PtRb$_{2}$S$_{2}$ in Immm by HSE06 => calculated energy band gap 2.41 eV
Sn$_{2}$Sr$_{5}$As$_{6}$ in Pbam by r2SCAN+rVV10 => stiffness coefficient c$_{44}$ 25.5 GPa, stiffness coefficient c$_{55}$ 19.8 GPa, stiffness coefficient c$_{66}$ 36.0 GPa
AuGd in Cmcm by r2SCAN => stiffness coefficient c$_{44}$ 33.6 GPa, stiffness coefficient c$_{55}$ 47.8 GPa, stiffness coefficient c$_{66}$ 7.3 GPa
Ta$_{2}$SrLi$_{2}$O$_{7}$ in Cmcm by HSE06 => calculated smallest direct gap 3.86 eV, bandgap calculated with spin–orbit coupling (SOC) 3.85 eV, calculated minimum vertical band gap in the presence of SOC 3.85 eV [experiment: optical gap = 3.9 eV (roughly, at an unstated temperature, by diffuse reflectance, on a powder)]
RhMg$_{2}$LaSr in P4/mmm by r2SCAN => ρλ product along the least favorable axis 24.5 ×10⁻¹⁶ Ω m²
W3Mo5 in Pmm2 by r2SCAN => L* value 80, CIE 1976 a* coordinate 1, b* 0.00, CIELAB chroma 1
K$_{3}$ICl$_{2}$ in P-3m1 by r2SCAN+rVV10 => electron band mass 0.43 m_e
Fe2Ni5Ga in Fmmm by r2SCAN (remark: metallic, and in good metals electrons carry most of the heat) => K/G 2.34, longitudinal speed of sound 5.91 km/s, shear wave velocity 3.08 km/s, Debye sound velocity v$_{D}$ 3.45 km/s, θ$_{Debye}$ 460 K, κ$_{ph}$,min 1.3 W m-1 K-1
Ir$_{2}$La$_{2}$Si$_{2}$B in C2/m by r2SCAN => Si 3p orbital occupancy per atom 2.8, band center ε_3p − E$_{F}$ of occupied Si states -3.37 eV, B 2p orbital occupancy per atom 2.3, band center ε_2p − E$_{F}$ of occupied B states -3.69 eV
Ga$_{6}$RhSr$_{2}$ in P-3m1 by r2SCAN => plasma energy ħω_p 4.02 eV, rms band velocity at the Fermi level 5.50 ×10⁵ m/s, resistivity–mean free path product (ρλ) 18.3 ×10⁻¹⁶ Ω m², ω$_{p}$,min 3.96 eV, largest intraband plasma frequency 4.14 eV, electrical resistivity times electron mean free path (ρ·λ) for transport along the best axis 16.5 ×10⁻¹⁶ Ω m²
RuCuCsF$_{6}$ in C2/c by r2SCAN => E$_{hull}$ 26 meV/atom, E$_{coh}$ per atom 3.97 eV/atom, mass per unit volume 4.75 g cm⁻³
MgPt7 in Fm-3m by r2SCAN => real part of the dielectric function at 633 nm -21, dielectric loss factor ε″ at 633 nm wavelength 16
SrCd2F6 in P-31m by r2SCAN shifted to the HSE06 gap => ordinary index n$_{o}$ at 589 nm (E ⊥ c) 1.49, refractive index along the c axis at 589 nm 1.47
ZnNi$_{5}$Fe$_{6}$ in Cmmm by r2SCAN => plasma energy ħω_p 5.61 eV, rms band velocity at the Fermi level 4.71 ×10⁵ m/s, resistivity–mean free path product (ρλ) 9.82 ×10⁻¹⁶ Ω m², ω$_{p}$,min 5.47 eV, largest intraband plasma frequency 5.81 eV, electrical resistivity times electron mean free path (ρ·λ) for transport along the best axis 8.07 ×10⁻¹⁶ Ω m²
PuPbAgCl$_{6}$ in P4$_{2}$nm by r2SCAN+rVV10 shifted to the HSE06 gap => ordinary index n$_{o}$ at 589 nm (E ⊥ c) 1.84, refractive index along the c axis at 589 nm 1.87
C8H4CaO4 in P21/c by HSE06 => calculated energy band gap 5.16 eV
TmMoO4 in C2/c by r2SCAN+U shifted to the HSE06 gap => long-wavelength refractive index 2.28, electronic dielectric constant 5.18, refractive index n (λ = 589 nm) 2.38, long-wavelength Δn 0.154, double refraction for 589 nm light 0.168, photon energy hν at the 1 per micron onset of direct absorption 2.23 eV
BiNaCs$_{2}$ in P6$_{3}$/mmc by r2SCAN+rVV10 => electron band mass 0.16 m_e
BiZnPd$_{14}$ in P4/mmm by r2SCAN => Fermi-level DOS including spin-orbit effects 1.04 per eV per atom
AuPt$_{2}$Sc in P4/mmm by r2SCAN => K$_{0}$ 197 GPa
LaAu2As2 in Cmcm by r2SCAN => interband ε$_{2}$ at 3 eV 14, interband ε$_{2}$ at 5 eV 7.1
GaLaGe in P3m1 by r2SCAN => volume per atom 23.7 Å³/atom
CdTl$_{2}$CsCl$_{5}$ in I4/mcm by r2SCAN+rVV10 => E$_{form}$ -1.55 eV/atom
GaRh$_{4}$HfMg$_{2}$ in P4/mmm by r2SCAN => reflectivity for light of wavelength 450 nm 50 %, reflectivity for light of wavelength 550 nm 51 %, reflectivity for light of wavelength 633 nm 53 %, reflectivity for light of wavelength 650 nm 53 %
C$_{15}$H$_{17}$NO$_{3}$ in P2$_{1}$ by r2SCAN+SOC => SOC-induced valence-band spin splitting 0.00 meV, spin-orbit-induced spin splitting in the conduction band 0.00 meV
Sr3Si4 in Immm by r2SCAN => λ$_{dip}$ (reflectance) 670 nm, reflectance at the local minimum of the reflection spectrum 25 %
MoGdO$_{5}$ in P2$_{1}$/c by r2SCAN => O 2p orbital occupancy per atom 4.7, barycentre of the filled part of the O 2p band referenced to the valence band edge E$_{v}$ -3.42 eV
AuPdTa$_{3}$ in I4mm by r2SCAN => λ$_{dip}$ (reflectance) 500 nm, reflectance at the local minimum of the reflection spectrum 50 %
C$_{7}$H$_{6}$MnN$_{4}$O$_{2}$ in P2$_{1}$/c by r2SCAN+rVV10 => Mn 3d orbital occupancy per atom 5.2, barycentre of the filled part of the Mn 3d band referenced to the valence band edge E$_{v}$ -2.13 eV, C 2p orbital occupancy per atom 2.7, barycentre of the filled part of the C 2p band referenced to the valence band edge E$_{v}$ -5.73 eV, O 2p orbital occupancy per atom 4.8, barycentre of the filled part of the O 2p band referenced to the valence band edge E$_{v}$ -4.62 eV
Cu$_{2}$SrP$_{4}$ in I4/mmm by r2SCAN => unscreened Drude ħω_p 2.68 eV, lowest bare plasma energy over all polarisations 2.16 eV, energy of the lowest-lying plasmon 15.39 eV, solar absorptivity of the opaque material 61 %, daylight transmittance of a 10 nm film 51 %, width of the energy range where the principal components of Re ε differ in sign 0.00 eV
Co$_{7}$Se$_{8}$ in P3$_{1}$21 by r2SCAN => d ln M/d ln V 1.97, bulk modulus 87.9 GPa
ThAg$_{2}$BaI$_{8}$ in P-1 by r2SCAN+rVV10 => electric field gradient V$_{zz}$ at Ag -6.97 ×10²¹ V/m², η$_{Q}$(Ag) 0.71, electric field gradient V$_{zz}$ at Ba 6.36 ×10²¹ V/m², η$_{Q}$(Ba) 0.50, Ba quadrupolar coupling constant C$_{Q}$ (absolute value) 36.3 MHz, highest ν$_{NQR}$(Ba) 18.9 MHz